{"formula": "Cd3In2Ge3C2", "sg": "P-6m2", "case": "at 3 GPa", "xc": "PBEsol+D3(BJ)", "near-Fermi-level density of states (DOS, window half-width ≈ 0.2 eV) [states/eV per atom]": 0.403}
{"formula": "rhombohedral Cd3ZnS3Se", "sg": "#160", "xc": "PBEsol+U", "me* [m_0]": 0.12}
{"formula": "rhombohedral Tl3NSe3", "sg": "#160", "xc": "GLLB-SC", "directionally averaged hole effective mass (harmonic mean) [m_0]": 0.689}
{"formula": "Li4PbN2", "sg": "I41/amd", "xc": "GGA-PBEsol", "average volume per atom [Å³/atom]": 14}
{"formula": "tetragonal Cs2CuO2", "sg": "#139", "xc": "GGA-PBEsol", "calculated band-gap energy [eV]": 0.0}
{"formula": "tetragonal Sn2TiZrO6", "sg": "#123", "xc": "GGA-PBEsol", "average volume per atom [Å³/atom]": 13}
{"formula": "trigonal In3GaN3As", "sg": "#156", "case": "+1% equibiaxial strain in (11-20)", "xc": "GGA-PBE", "strain energy [meV/atom]": 0.959, "average in-plane normal stress (+ tensile, − compressive) [GPa]": 1.283}
{"formula": "4H-SiC", "sg": "P63mc", "case": "-0.75% biaxial strain in the (0001) plane", "xc": "CHGNet 0.3.0+D3(BJ) (machine-learned potential)", "strain energy [meV/atom]": 1.351, "average in-plane normal stress (+ tensile, − compressive) [GPa]": -3.085}
{"formula": "monoclinic NbW3S3Se5", "sg": "#8", "xc": "RPBE", "remark": "doubtful", "near-Fermi-level density of states (DOS, window half-width ≈ 0.4 eV) [states/eV per atom]": 0.267}
{"formula": "hexagonal ZrN", "sg": "#194", "case": "+3% (0001) biaxial strain, out-of-plane dimension fixed", "xc": "GGA-PBEsol", "near-Fermi-level density of states (DOS, window half-width ≈ 0.2 eV) [states/eV per atom]": 0.259, "strain energy [meV/atom]": 40.23, "average in-plane normal stress (+ tensile, − compressive) [GPa]": 17.43}
{"formula": "α-BiB3O6", "observed": "highest zone-centre phonon 1484 cm⁻¹ (single crystal, 300 K, polarized infrared reflectivity)", "xc": "GGA-PBE", "remark": "without LO-TO splitting", "maximum zone-center phonon frequency (no LO-TO splitting) [cm-1]": 1440}
{"formula": "tetragonal AgSbSe2", "sg": "#123", "observed": "AgSbSe2 (Fm-3m): formation enthalpy -91 kJ/mol, or -0.236 eV/atom (298 K, EMF)", "xc": "GGA-PBE", "formation energy from the elements [eV atom⁻¹]": -0.1}
{"formula": "hexagonal WNbS4", "sg": "#187", "xc": "LDA", "near-Fermi-level density of states (DOS, window half-width ≈ 0.2 eV) [states/eV per atom]": 0.416}
{"formula": "W2MoReS8", "sg": "P3m1", "xc": "GFN1-xTB (tight binding)", "remark": "doubtful: it relaxed to a cell whose proportions differ from the given one's by over 8%", "average volume per atom [Å³/atom]": 17}
{"formula": "monoclinic CuGaW2O8", "sg": "#3", "case": "+1.5% (010) biaxial strain, out-of-plane dimension fixed", "xc": "GGA-PBE", "me* [m_0]": 1.50}
{"formula": "rock-salt HfC", "case": "+0.5% equibiaxial strain in (001)", "xc": "GGA-PBE", "remark": "without LO-TO splitting", "maximum zone-center phonon frequency (no LO-TO splitting) [cm-1]": 432}
{"formula": "Cu4In3Sn", "sg": "Pmm2", "xc": "PET-OMat-S (machine-learned potential)", "formation energy from the elements [eV atom⁻¹]": 0.0}
{"formula": "tetragonal Cd2STe", "sg": "#115", "case": "+1% equibiaxial strain in (110)", "xc": "PET-OMat-S (machine-learned potential)", "remark": "without LO-TO splitting", "maximum zone-center phonon frequency (no LO-TO splitting) [cm-1]": 219}
{"formula": "cubic PbTiO3", "sg": "Pm-3m", "case": "started as Pmmm", "xc": "LDA", "calculated lowest direct bandgap [eV]": 1.518}
{"formula": "rhombohedral Bi2SSeTe", "sg": "#160", "xc": "PBE0@PBE", "calculated lowest direct bandgap [eV]": 0.771}
{"formula": "hcp Co", "case": "+1% [0001] uniaxial strain", "observed": "unstrained Co (P63/mmc): volume 11.08 Å³/atom (diffraction)", "xc": "EAM (force field)", "average volume per atom [Å³/atom]": 11}
{"formula": "rhombohedral InAl3O6", "sg": "#146", "xc": "GGA-PBE", "directionally averaged hole effective mass (harmonic mean) [m_0]": 2.177}
{"formula": "trigonal Al2Ge2Se2S3", "sg": "#156", "xc": "r²SCAN+rVV10", "calculated band-gap energy [eV]": 0.0}
{"formula": "orthorhombic MnPtTe2", "sg": "#51", "xc": "r²SCAN", "remark": "doubtful: it relaxed to a cell whose proportions differ from the given one's by over 8%", "near-Fermi-level density of states (DOS, window half-width ≈ 0.2 eV) [states/eV per atom]": 0.551, "spin polarization near EF [%]": -10.14, "largest on-site spin moment [μ_B]": 4.223}
{"formula": "tetragonal CaSnHf2O6", "sg": "#123", "xc": "SevenNet-l3i5 (machine-learned potential)", "incompressibility [GPa]": 166}
{"formula": "TaMoN2", "sg": "P-6m2", "case": "at 6 GPa", "xc": "LDA", "near-Fermi-level density of states (DOS, window half-width ≈ 0.2 eV) [states/eV per atom]": 0.390}
{"formula": "Zn2AsBr", "sg": "R3m", "xc": "LDA", "remark": "doubtful", "GH [GPa]": 11.22, "modulus of elasticity (Hill average) [GPa]": 30.88, "stiffness matrix element C11 [GPa]": 83.86, "stiffness matrix element C12 [GPa]": 66.38, "stiffness matrix element C13 [GPa]": 15.97, "stiffness matrix element C33 [GPa]": 49.17}
{"formula": "rhombohedral KLiTa2O6", "sg": "#155", "xc": "GGA-PBEsol", "crystallographic density Dx [g/cm^3]": 7.043, "average nearest-neighbor distance [Å]": 2.067, "lattice constant a [Å]": 5.480, "average distance from the Ta site to its 6 nearest neighbors [Å]": 1.980}
{"formula": "monoclinic GeTi2O6", "sg": "#5", "xc": "MACE-MPA-0 (machine-learned potential)", "formation energy from the elements [eV atom⁻¹]": -2.7}
{"formula": "tetragonal RhNi3Al4", "sg": "#123", "xc": "SevenNet-0 (machine-learned potential)", "remark": "without LO-TO splitting", "maximum zone-center phonon frequency (no LO-TO splitting) [cm-1]": 335}
{"formula": "tetragonal Sr2FeTaO6", "sg": "#123", "observed": "Sr2FeTaO6 (P21/c): volume 12.57 Å³/atom (diffraction)", "xc": "r²SCAN", "average volume per atom [Å³/atom]": 13}
{"formula": "monoclinic Ga2AlSb3", "sg": "#8", "xc": "PBE0", "calculated band-gap energy [eV]": 1.4}